{"compound": "Mg3SSe2", "space_group": "I-4m2", "method": "TPSS", "remark": "doubtful: it includes the strain energy of another functional's geometry", "enthalpy of formation [eV/atom]": -1.38}
{"compound": "ordered In0.75Ga0.25Te0.5Se0.25S0.25", "space_group": "P3m1", "system": "(3+3) SL", "method": "r2SCAN+D3(BJ)", "theoretical band gap [eV]": 0.46}
{"compound": "Zr2CN", "space_group": "P4/nmm", "method": "r²SCAN", "remark": "doubtful: it includes the strain energy of another functional's geometry", "enthalpy of formation [eV/atom]": -1.57}
{"compound": "NaAgO", "space_group": "P-42m", "system": "(2+2) SL", "method": "r²SCAN", "remark": "doubtful", "orientationally averaged effective hole mass (harmonic average) [m₀]": 1.169}
{"compound": "Li2VS2", "space_group": "Fmm2", "method": "PBEsol", "volume per atom [Å3/atom]": 16.5}
{"compound": "anti-ThCr2Si2-type La2BiO2", "method": "PBEsol", "enthalpy of formation [eV/atom]": -2.76}
{"compound": "SnS2", "system": "2D sheet, untwisted bilayer, S over a subsurface S site of the other layer", "method": "r2SCAN+D3(BJ)", "ionization potential [eV]": 7.07}
{"compound": "Co3Ni3N2", "space_group": "P312", "system": "2 + 2 superlattice", "method": "PBE", "electronic density of states near the Fermi level (within about 0.4 eV) [states/eV per atom]": 0.969, "degree of spin polarisation around EF [%]": -30.78, "max. atomic spin moment ms [Bohr magnetons]": 0.859}
{"compound": "MnBi2Te4", "system": "sheet, two layers, parallel, Te over Te", "method": "vdW-DF-cx", "ionization potential [eV]": 4.58}
{"compound": "CoNiGeSi", "space_group": "P2_1/m", "system": "(1+1) SL", "method": "SCAN", "remark": "doubtful: it includes the strain energy of another functional's geometry", "enthalpy of formation [eV/atom]": -0.37}
{"compound": "ordered Hf0.5Ti0.5C", "space_group": "P-6m2", "method": "LDA", "volume per atom [Å3/atom]": 10.8}
{"compound": "FeCoB2", "space_group": "Amm2", "method": "PBE", "total magnetic moment per atom [μ_B/atom]": 0.19}
{"compound": "ordered MoS0.75SeTe0.25", "space_group": "P3m1", "method": "vdW-DF", "remark": "doubtful: it includes the strain energy of another functional's geometry", "enthalpy of formation [eV/atom]": -0.65}
{"compound": "CdZnSeS", "space_group": "Pmm2", "system": "1 + 1 superlattice", "measured": "Cd0.5Zn0.5S0.5Se0.5 (wurtzite, P63mc): band gap 2.43 eV (film, 300 K, optical transmission)", "method": "GW (G0W0@PBE)", "theoretical band gap [eV]": 1.63}
{"compound": "BiSbSe3", "space_group": "Cc", "method": "PBEsol", "theoretical band gap [eV]": 0.61}
{"compound": "AgAu", "space_group": "P4/mmm", "system": "(1+1) SL", "method": "PW91", "volume per atom [Å3/atom]": 18.0}
{"compound": "NbS2", "system": "2D sheet, two monolayers stacked with a 180° twist, sulfur over hollow sites", "method": "r2SCAN+rVV10", "electronic density of states near the Fermi level (within about 0.2 eV) [states/eV per atom]": 0.890, "adhesion energy between the two layers [J m-2]": 0.368}
{"compound": "CdCl2", "system": "sheet", "method": "LDA", "electron affinity (EA) [eV]": 4.10}
{"compound": "GeBi2SeTe3", "system": "sheet", "method": "HSE03", "theoretical band gap [eV]": 0.92}
{"compound": "NbN", "space_group": "I41md", "method": "PBEsol", "remark": "doubtful: the gap is so narrow that the bands may be inverted", "orientationally averaged effective hole mass (harmonic average) [m₀]": 0.833}
{"compound": "LiGaSeS", "space_group": "P2/m", "system": "1 + 1 superlattice", "method": "PBE+D3", "orientationally averaged effective hole mass (harmonic average) [m₀]": 0.438}
{"compound": "HfFeNi", "space_group": "P-4m2", "system": "2 + 2 superlattice", "method": "LDA", "electronic density of states near the Fermi level (within about 0.4 eV) [states/eV per atom]": 1.005, "degree of spin polarisation around EF [%]": -23.61, "max. atomic spin moment ms [Bohr magnetons]": 1.572}
{"compound": "ordered PdSi0.25Ge0.75", "space_group": "Pm", "method": "r²SCAN", "electronic density of states near the Fermi level (within about 0.4 eV) [states/eV per atom]": 0.263}
{"compound": "ordered Sr0.5Ca0.5FeO2", "space_group": "P4/mmm", "system": "(1+1) SL", "method": "PET-OMat-S (machine-learned potential)", "arithmetic mean of the Voigt and Reuss shear moduli [GPa]": 52.43, "Hill Young's modulus EH [GPa]": 133.2, "elastic modulus C11 [GPa]": 220.6, "elastic modulus C12 [GPa]": 115.3, "elastic modulus C13 [GPa]": 24.71, "elastic modulus C33 [GPa]": 149.6}
{"compound": "HfTiCN", "space_group": "C2/m", "system": "1 + 1 superlattice", "method": "WC", "enthalpy of formation [eV/atom]": -1.60}
{"compound": "AlB2N3", "space_group": "P3m1", "method": "HSE06@PBE", "theoretical band gap [eV]": 4.48}
{"compound": "CdHgO2", "space_group": "P3m1", "method": "SevenNet-l3i5 (machine-learned potential)", "enthalpy of formation [eV/atom]": -0.59}
{"compound": "NbMoSe2S2", "space_group": "P-6m2", "system": "(2+2) SL", "method": "PBE+D3(BJ)", "volume per atom [Å3/atom]": 19.0}
{"compound": "L10 NiPd", "system": "(1+1) SL", "method": "PBEsol", "volume per atom [Å3/atom]": 12.6}
{"compound": "Bi2SeTe2", "system": "2D sheet, parallel bilayer, Te-on-Bi stacking", "method": "LDA", "theoretical band gap [eV]": 0.49}
{"compound": "ordered SnS1.5Se0.5", "space_group": "P3m1", "method": "LDA", "remark": "doubtful: it includes the strain energy of another functional's geometry", "enthalpy of formation [eV/atom]": -0.45}
{"compound": "ZrCrN2", "space_group": "P4/mmm", "method": "PET-OMat-S (machine-learned potential)", "volume per atom [Å3/atom]": 10.9}